Calculated properties

Calculations on a neutral N monovacancy in Zr₄Al₂CN (No. 164) (32-atom simulation cell, with respect to the elemental phases) with PET-OMat-S (machine-learned potential) yield a defect formation energy of 4.15 eV.

With DFT (LDA), we obtain for Sc₂GaN₃ (10-10) (No. 164) (5.5 Å thick film) an ionization potential (IP) of 5.68 eV.

With WC, we obtain for cubic barium titanium oxide (No. 221) (remark: doubtful: it includes the strain energy of another functional's geometry) a ΔEf of -3.21 eV/atom. As measured, BaTiO3 (P4mm) has a formation enthalpy of -1660 kJ/mol (298 K, Barin's thermochemical tables).

With DFT-PBE, we obtain for the (110) surface of Co2AgCu (P4mm) (7.6 Å film) a WF of 4.48 eV.

With DFT-PBE, we obtain for NaScPd₂ (110) (No. 123) (4.6 Å thick film) an average distance from each atom to its closest neighbor of 2.737 Å, a z_max − z_min of the slab's atomic positions of 2.673 Å and a minimum atomic pair distance r_min of 2.612 Å.

With DFT (LDA), we obtain for a two-dimensional structure of Cd₂AsI (No. 156) (thickness 1 layer) a computed E_gap of 0.30 eV.

Calculations on NbVC (No. 156) with PET-OMat-S (machine-learned potential) yield a V/N of 12.6 Å^3/atom.

Calculations on an I dopant on a S site in InAlS₃ (No. 148) (1 of 18 replaced) with DFT-PBEsol yield a computed largest energy gap near the Fermi level of 0.615 eV and a computed energy gap between occupied and unoccupied states of 0.000 eV.

Calculations on Bi4Sb4S6TeSe5 (Pm) with PBE+D3(BJ) yield a ΔEf of -0.32 eV/atom.

Calculations on Mg substituting for Si (next to 1 Ge and 3 Si) in GeSi3 (P3m1) (1 in 27) with DFT-r2SCAN (remark: doubtful) yield a ΔE_sub of 1.86 eV.

Calculations on In₃Al₂GaN₆ (No. 157) with PET-OMAD-S (machine-learned potential) yield a bulk modulus B of 156 GPa.

With MACE-MPA-0 (machine-learned potential), we obtain for the (10-10) facet of indium metal (In) (No. 194) (8.7 Å thick film) (remark: doubtful: this method may have relaxed the cell to another structure than the given one) a surface energy of 0.31 J/m^2. In experiments on In (I4/mmm), the mean surface energy is 0.63 J/m² (generally measured just below melting point).

Calculations on YAlN₂ (11-20) (No. 156) (8.6 Å thick film) with DFT-PBE (remark: doubtful: it includes the strain energy of another functional's geometry) yield a surface energy of 0.70 J/m^2.

Calculations on PtP2SnSe6 (C2) with rev-vdW-DF2 yield a lattice parameter a of 6.646 Å, a b-axis length of 11.56 Å, a c of 7.040 Å, a theoretical density of 5.392 g cm⁻³, an average distance from each atom to its closest neighbor of 2.306 Å and a lattice angle β of the conventional cell of 104.6 degrees.

With DFT-PBEsol, we obtain for the (0001) facet of gallium sesquiselenide (Ga₂Se₃) (No. 178) (16.0 Å thick film) a computed Eg (direct) of 0.962 eV. In the lab, bulk Ga2Se3 (α, sphalerite, F-43m) shows a smallest direct gap of 2.1 eV.

With DFT-PBE, we obtain for Sb substituting for Si (next to 4 Si) in SnSi3 (P-6m2) (1 in 24) a lattice parameter a of 4.091 Å, a c of 13.44 Å, an average distance from the dopant site to its 4 nearest neighbors of 2.651 Å and a lattice volume change on a per-atom basis of 1.831 %.